formula & symmetry & system & theory & remark & result & experiment \\
\hline
TaNb2VO10 & Cm & at 4 GPa & GGA-PBEsol & - & theoretical bandgap energy 1.21 eV & - \\
monoclinic CoAl$_2$Sn$_2$ & C2/m, No. 12 & - & MACE-MPA-0 (machine-learned potential) & without LO-TO splitting & ω$_{max}$(Γ) 278 cm-1 & - \\
cubic NbRuCo$_4$ & F$\bar{4}$3m, No. 216 & +0.75% (111) biaxial strain & MACE-MPA-0 (machine-learned potential) & - & E$_{strained}$ − E$_{unstrained}$ 1.556 meV/atom; average of the two in-plane principal stresses (tension taken as positive) 2.636 GPa & - \\
monoclinic Pt$_3$Ni$_5$Ge$_3$Si$_5$ & Cm, No. 8 & - & HISS & - & density of states within about 0.4 eV of the Fermi energy 0.224 states/eV per atom & - \\
rhombohedral Ag$_4$CuCl$_5$ & R3m, No. 160 & +1.6% (0001) biaxial strain & r²SCAN & - & theoretical bandgap energy 0.52 eV & - \\
hexagonal Ga$_4$TeSe$_3$ & P6$_3$mc, No. 186 & uniaxial [1$\bar{1}$00] strain of +1.5% & rev-vdW-DF2 & doubtful: the gap is so narrow that the bands may be inverted & direction-averaged hole mass m$_h$ (harmonic mean) 0.103 m0 & - \\
L12 AuCu$_3$ & Pm$\bar{3}$m, No. 221 & shear strain of +1.2% between the [001] and [110] directions & MACE-MPA-0 (machine-learned potential) & - & E$_{strained}$ − E$_{unstrained}$ 0.417 meV/atom; shear stress component 0.818 GPa & - \\
rock-salt YS & Fm-3m & - & AM05 & - & c$_{44}$ 23.74 GPa; VRH Poisson's ratio 0.297; isotropic aggregate V$_P$ 5.786 km s⁻¹; aggregate shear-wave velocity V$_S$ 3.107 km s⁻¹; Debye characteristic temperature from elastic data 378.1 K & C44 30 GPa, Poisson's ratio 0.284 (single crystal, isotropic average of ultrasonic single-crystal elastic constants), longitudinal speed of sound 5794 m/s (NaCl type, polycrystal), transverse speed of sound 3.18 km/s (from the elastic constants, on a single crystal), Debye temperature 387 K (NaCl structure, from elastic constants, from measured elastic constants) \\
monoclinic CuAl$_6$ & C2/m, No. 12 & at 15 GPa & PET-OMat-S (machine-learned potential) & - & V/N 13.7 Å3/atom & - \\
monoclinic CH$_7$N$_7$O$_4$ & Pc, No. 7 & at 4 GPa & LAK & - & average electron effective mass 2.86 m0 & - \\
tetragonal Pd$_5$Mn$_2$Sb & I4/mmm, No. 139 & - & PET-OMat-S (machine-learned potential) & not the ground state & ΔE$_f$ -0.31 eV/atom & - \\
tetragonal Rh$_3$NiAl$_4$ & P4/mmm, No. 123 & - & SevenNet-0 (machine-learned potential) & - & ΔE$_f$ -0.99 eV/atom & - \\
trigonal Ba$_2$MnZnO$_2$SeS & P3m1, No. 156 & - & SOGGA & - & net magnetization 0.62 Bohr magnetons per atom & - \\
tetragonal Ca$_2$Au$_2$STeF$_2$ & P4mm, No. 99 & - & vdW-DF3-opt1 & without LO-TO splitting & ω$_{max}$(Γ) 314 cm-1 & - \\
FrKMnF5 & Pmmm & - & M05-2X & - & theoretical bandgap energy 9.49 eV & - \\
tetrataenite (NiFe) & - & +3% strain along [100], no Poisson relaxation & GGA-PBEsol & not the ground state & theoretical bandgap energy 0.00 eV & - \\
tetragonal CaPdSn$_6$ & P4/mmm, No. 123 & - & revTPSS & - & density of states within about 0.2 eV of the Fermi energy 0.513 states/eV per atom & - \\
TiNi6Ga & P4/mmm & - & rVV10 & - & density of states within about 0.2 eV of the Fermi energy 0.780 states/eV per atom & - \\
hexagonal V$_2$GaSi & P6$_3$/mmc, No. 194 & - & BEEF-vdW & - & V/N 15.3 Å3/atom & - \\
cubic VPt & Pm$\bar{3}$m, No. 221 & - & WC & - & net magnetization 0.95 Bohr magnetons per atom & - \\
orthorhombic sodium bismuth sulfide (NaBiS$_2$) & Cmmm, No. 65 & - & DFT-LDA & doubtful: it includes the strain energy of another functional's geometry & energy per atom referenced to the I41/amd atomic arrangement -7.138 meV/atom & - \\
rhombohedral Hf$_2$Al$_2$C & R$\bar{3}$m, No. 166 & - & PET-MAD-S 1.6 (machine-learned potential) & - & ΔE$_f$ -0.53 eV/atom & - \\
CoPt3Ni4 & Imm2 & - & PET-OMat-S (machine-learned potential) & - & V/N 12.7 Å3/atom & - \\
rhombohedral RbBrCl$_2$ & R$\bar{3}$m, No. 166 & +1% (0001) biaxial strain & G0W0+BSE & - & exciton binding energy (lowest direct state) 2.723 eV; excitation energy of the lowest-lying bright excitonic state 4.384 eV & - \\